Simulation summary

Calculations on V2BiGaO8 (P-1) with DFT-PBEsol yield an average volume per atom of 11.5 Å³/atom.

With SevenNet-l3i5 (machine-learned potential), we obtain for Co9FeIn2N3 (P-3m1) an average volume per atom of 11.1 Å³/atom.

Calculations on MnBaSb2 (P4/nmm) with DFT (LDA) yield an average volume per atom of 27.6 Å³/atom. Measurements on MnBaSb2 (I4/mmm) find a volume of 31.22 Å³/atom (diffraction).

Calculations on AlZr3O (Cmcm) ((001) in-plane biaxial strain of +1.5%) with SevenNet-l3i5 (machine-learned potential) yield an average volume per atom of 18.2 Å³/atom.

Calculations on MoFe3Nb2 (R-3m) with SevenNet-0 (machine-learned potential) yield an average volume per atom of 14.2 Å³/atom.

With DFT-HSE06, we obtain for Ga4AlNP4 (R3m) an average volume per atom of 18.3 Å³/atom.

With r2SCAN-L, we obtain for Ga6Al2Hf (P6/mmm) an average volume per atom of 17.1 Å³/atom.

With PET-OMat-S (machine-learned potential), we obtain for PtCo (P-3m1) an average volume per atom of 13.6 Å³/atom. In the lab, PtCo (P4/mmm) shows a volume of 13.34 Å³/atom (diffraction).

Calculations on Sn3Mg4 (Immm) (P = 2 GPa) with DFT-PBEsol yield an average volume per atom of 22.2 Å³/atom.

Calculations on Cu2SrO3 (Pmmn) ((010) in-plane biaxial strain of -0.8%) with PET-MAD-S 1.6 (machine-learned potential) yield an average volume per atom of 13.0 Å³/atom.

With DFT-PBEsol, we obtain for InPtMnTi (F-43m) (remark: doubtful) an average volume per atom of 15.5 Å³/atom.

Calculations on BaSrAl2F10 (C2) with DFT-PBEsol yield an average volume per atom of 15.5 Å³/atom.

With DFT-r2SCAN, we obtain for Sn4GeSiC2 (Pm) an average volume per atom of 22.5 Å³/atom.

With DFT-r2SCAN, we obtain for InGeBi (Cm) an average volume per atom of 27.0 Å³/atom.

Calculations on Ru2ZrN (P4/nmm) with DFT-r2SCAN (remark: doubtful) yield an average volume per atom of 13.2 Å³/atom.

With HISS, we obtain for Na2IrF6 (P-31m) an average volume per atom of 13.4 Å³/atom.

With PET-OMat-S (machine-learned potential), we obtain for Fe3B (I-42m) ((100) in-plane biaxial strain of -1.2%) an average volume per atom of 9.5 Å³/atom.

Calculations on Sn2CuAu7Ag (Cm) (uniaxially strained by -1.5% along [100]) with DFT-HSE06 yield an average volume per atom of 18.8 Å³/atom.

Calculations on GaCdPd10As2 (Pmmm) ((100) in-plane biaxial strain of -1%) with PET-OMAD-S (machine-learned potential) yield an average volume per atom of 15.4 Å³/atom.

Calculations on C12H8AgN5Te3 (C2) with rVV10 (remark: doubtful: the cell isn't fully relaxed) yield an average volume per atom of 14.5 Å³/atom.

Calculations on Heusler MnCo2Si (Fm-3m) with DFT-PBEsol yield an average volume per atom of 10.7 Å³/atom. Experimentally, it has a volume of 11.09 Å³/atom (diffraction).

With DFT-HSE06, we obtain for orthorhombic Cr3C2 an average volume per atom of 8.4 Å³/atom. In the lab, Cr3C2 (Pnma) shows a volume of 8.98 Å³/atom (diffraction).

Calculations on SnTiBa2O6 (P4/mmm) with PET-OMat-S (machine-learned potential) yield an average volume per atom of 13.9 Å³/atom.

With DFT-PBEsol, we obtain for GaZr5Ge2 (I4/mcm) an average volume per atom of 19.1 Å³/atom.

With DFT-r2SCAN, we obtain for B2PAs (I-42d) an average volume per atom of 12.6 Å³/atom.

With DFT-PBEsol, we obtain for Sc6BC (P2/m) ((001) in-plane biaxial strain of -1.6%) an average volume per atom of 19.2 Å³/atom.

With DFT-r2SCAN, we obtain for BiLa2 (I4/mmm) an average volume per atom of 34.3 Å³/atom.

Calculations on HfSrO3 (R-3c) with DFT-PBEsol yield an average volume per atom of 13.5 Å³/atom.

With MACE-MPA-0 (machine-learned potential), we obtain for NaTaO3 (Fd-3m) an average volume per atom of 14.5 Å³/atom. Measurements on NaTaO3 (Pnma) find a volume of 12.54 Å³/atom (diffraction).

Calculations on Y3Sc3Al2N8 (R3m) (+1.5% uniaxial strain along [1-100]) with PET-OMAD-S (machine-learned potential) yield an average volume per atom of 11.7 Å³/atom.

Calculations on C6H12Cl2HgN4Se3 (P-1) with r2SCAN+rVV10 yield an average volume per atom of 13.0 Å³/atom.

Calculations on Ni3Au4Mo (I4/mmm) (P = 6 GPa) with EAM (force field) yield an average volume per atom of 14.3 Å³/atom.